Task: estimate the SOGGA11 result for CoNi5 (space group P2/m) (+0.5% biaxial strain in the (100) plane).
Answer: electronic density of states near the Fermi level (within about 0.2 eV) 1.659 states/eV per atom, spin polarization near the Fermi level -77.88 %, maximum local spin moment 1.763 μB, energy relative to the unstrained structure -0.703 meV per atom and direction-averaged in-plane stress σ_ip (positive for tension) 1.584 GPa

Q: What does AM05 give for Pb2Hg2ZnTe5 (space group I-4m2)?
A: The m_e* is 0.40 m0.

Task: estimate the MS1 result for TiCoGe (space group P-62m).
Answer: net spin moment 0.38 μ_B/atom

Q: What does r2SCAN give for GdAsSO2 (space group Cm)?
A: The net spin moment is 1.40 μ_B/atom.

Task: estimate the HSE06 result for GdSbO4 (space group I41/a).
Answer: maximum local spin moment 6.944 μB

Task: estimate the LDA+U result for CuNiO2 (space group C2/m) (spins parallel).
Answer: maximum local spin moment 1.615 μB

Task: estimate the OFR2 result for Mn2GeCl6 (space group C2/m) (AFM ↑↓↑↓).
Answer: net spin moment 0.00 μ_B/atom

Task: estimate the r2SCAN result for TiW2CrN4 (space group P3m1) (-2.4% isotropic strain within the (0001) plane).
Answer: cell length a 2.770 angstrom, unit-cell parameter c 22.30 angstrom, density 11.73 g/cc, average nearest-neighbour interatomic distance 2.102 angstrom, minimum first-shell distance around Cr 2.006 angstrom and maximum first-shell Cr–neighbour separation r_max 2.095 angstrom

Task: estimate the LDA result for calcite-type indium(III) borate (uniaxially strained by -2% along [1-100]).
Answer: computed electronic band gap 2.90 eV
Measurements on unstrained InBO3 (R-3c) find a band gap of 5.4 eV (powder).

Task: estimate the LDA result for PbCdSe2 (space group Pmmn).
Answer: modulus of rigidity (Hill average) 19.04 GPa, VRH-averaged elastic modulus E 49.76 GPa and polycrystalline Poisson's ratio ν (Hill average) 0.307

Task: estimate the r2SCAN result for Rh2NiAl4 (space group R-3m).
Answer: formation enthalpy -0.87 eV per atom

Q: What does optPBE-vdW give for BaPdBi2 (space group Cmcm) (in the unit cell of BaNiBi2)?
A: The computed electronic band gap is 0.00 eV.